Computed values

1. NbZr3C2N2 [Cmmm]: DFT-PBEsol electron-phonon resistivity at 300 K 18.6 μΩ-cm
2. Sb2SSeTe [P21/m], +3% biaxial strain parallel to (010), zero out-of-plane strain: rVV10 lowest optical phonon frequency at Γ (imaginary shown as negative) 28.29 1/cm
3. fcc calcium [Fm-3m], uniaxial strain ε = -1.5% along [111]: DFT-HSE06 average DOS within approximately ±0.2 eV of the Fermi level 0.947 states/eV per atom, Fermi velocity averaged over the Fermi surface 5.547 10⁵ m/s
4. baddeleyite-type titanium dioxide: DFT-PBEsol (remark: without LO-TO splitting) highest optical phonon frequency at Γ 779 1/cm; vs measured: TiO2 (rutile, P42/mnm): highest zone-centre phonon 826 cm⁻¹ (B2g, highest Raman-active mode)
5. V3Al4 [Immm]: AM05 theoretical band gap 0.00 eV
6. alpha-cadmium sulphate: PET-OMAD-S (machine-learned potential) (remark: without LO-TO splitting) highest optical phonon frequency at Γ 1107 1/cm
7. BaSb2Te4 [R-3m]: DD-RSH-CAM theoretical band gap 0.65 eV
8. Mg3HgZn2Te6 [P3m1]: DFT-PBEsol (remark: without LO-TO splitting) highest optical phonon frequency at Γ 283 1/cm
9. Hf2NbAs [P4/mmm]: RPA@r²SCAN heat of formation -0.50 eV per atom
10. Ga5P2As3 [Imm2]: AM05 m_e* 0.06 m_e
11. nickel(II) sulfide (NiS) [Fm-3m]: DFT-r2SCAN atomic volume 13.0 Å³ per atom; vs measured: NiS (R3m): volume 13.96 Å³/atom (diffraction)
12. MgHfN2 [R-3m]: DFT-PBEsol atomic volume 11.1 Å³ per atom
13. HfCu4Ga [F-43m]: PBEsol+SOC average DOS within approximately ±0.2 eV of the Fermi level 0.580 states/eV per atom
14. BiSb3O2Se4 [Cm]: r²SCAN+D3(BJ)-ATM (remark: doubtful: it includes the strain energy of another functional's geometry) mixing energy relative to Bi2OSe2 and Sb2OSe2 in the Cmc21 structure 12.36 meV per atom
15. Nb8CuAg3 [I4mm]: DFT-r2SCAN bulk modulus K 163 GPa
16. Ga2Al4P3As3 [P3m1]: DFT (LDA) theoretical E_g (direct) 1.303 eV
17. LiSrZrAu [F-43m]: DFT-PBEsol average DOS within approximately ±0.2 eV of the Fermi level 1.103 states/eV per atom, Fermi velocity averaged over the Fermi surface 2.053 10⁵ m/s
18. CdAsSe3 [R-3], constrained to the CdPSe3 lattice: rVV10 (remark: without LO-TO splitting) highest optical phonon frequency at Γ 272 1/cm
19. Mg2ZnCd3Se6 [P1]: PET-OMat-S (machine-learned potential) bulk modulus K 45 GPa
20. Ti5VNiPd [Pmm2], +4.5% biaxial strain parallel to (100), zero out-of-plane strain: DFT-PBEsol (remark: doubtful: two programs disagree under PBEsol) strain energy 60.99 meV per atom
21. Ga2SbS4 [I4/m]: MACE-MPA-0 (machine-learned potential) heat of formation -0.45 eV per atom
22. BaSrZnN2 [I4mm]: PET-OMat-S (machine-learned potential) heat of formation -0.52 eV per atom
23. Mg2CuGaS4 [I-42m]: PET-OMAD-S (machine-learned potential) second-order elastic constant C44 30.03 GPa, Voigt-Reuss-Hill Poisson ratio ν_VRH 0.341, longitudinal wave velocity of the polycrystalline aggregate 5.615 km s⁻¹, v_t (polycrystal) 2.755 km s⁻¹, Debye temperature Θ_D from the average sound velocity 337.7 K
24. NbRuIrCo [Pmmm]: SevenNet-l3i5 (machine-learned potential) lowest optical phonon frequency at Γ (imaginary shown as negative) 77.91 1/cm
25. tin sesquioxide (Sn2O3) [P21/c], biaxial ε_∥ = -1.5%, (001) plane: MS0 theoretical band gap 1.48 eV
26. La3GeSeS [C2]: PET-OMAD-S (machine-learned potential) ω_max(Γ) of the simulation cell 219.7 1/cm, mixing energy relative to La3GeSe2 and La3GeS2 in the Immm structure 1.369 meV per atom
27. KLiSe [P4/nmm], external pressure of 3 GPa: PET-OMat-S+D3(BJ) (machine-learned potential) atomic volume 21.3 Å³ per atom; vs measured: KLiSe (P4/nmm) at ambient pressure: volume 24.62 Å³/atom (diffraction)
28. Sr3STe2 [P-3m1]: DFT-PBEsol atomic volume 32.6 Å³ per atom
29. Y3Au2Ga [P4/mmm], -0.75% uniaxial strain along [100]: MACE-MPA-0 (machine-learned potential) atomic volume 23.3 Å³ per atom
30. Be2Ge2P3As [C2]: WC hole conductivity effective mass (directional harmonic mean) 0.241 m_e
31. Mg3Zn2O5 [I4/mmm], at 3 GPa: DFT-HSE06 theoretical band gap 4.11 eV
32. ordered Zr2Se0.5S0.5 [C2/m]: DFT-PBEsol atomic volume 20.5 Å³ per atom